{"formula": "tetragonal Y2CoNiO6", "sg": "P4mm", "xc": "PBEsol", "net magnetic moment μ [μ_B/atom]": 0.04}
{"formula": "monoclinic V2TaNbO8", "sg": "C2/m", "xc": "PBEsol", "net magnetic moment μ [μ_B/atom]": 0.30}
{"formula": "beta-silver metavanadate", "sg": "Cm", "xc": "r²SCAN", "net magnetic moment μ [μ_B/atom]": 0.00}
{"formula": "tetragonal La2CoCuSb4", "sg": "P-4m2", "case": "(001) in-plane biaxial strain of +1.5%, no out-of-plane cell relaxation", "xc": "WC", "remark": "doubtful", "net magnetic moment μ [μ_B/atom]": 0.12}
{"formula": "hexagonal Fe2Si (diiron silicide)", "sg": "P63/mmc", "xc": "PBEsol", "net magnetic moment μ [μ_B/atom]": 1.05}
{"formula": "tetragonal PtFe", "sg": "P4/mmm", "case": "fixed MnFe cell", "xc": "LDA (VWN)", "net magnetic moment μ [μ_B/atom]": 0.00, "experimental value": "unstrained Fe0.5Pt0.5 (alloy, Fm-3m): saturation moment per atom = 1.48 μB (4.2 K, magnetization)"}
{"formula": "Co3O4", "sg": "Fd-3m", "case": "at 3 GPa", "xc": "optB88-vdW", "net magnetic moment μ [μ_B/atom]": 0.00}
{"formula": "high-temperature hexagonal cesium copper trichloride", "sg": "P63/mmc", "case": "fixed CsCuBr3 cell", "xc": "PBEsol", "remark": "doubtful", "net magnetic moment μ [μ_B/atom]": 0.20}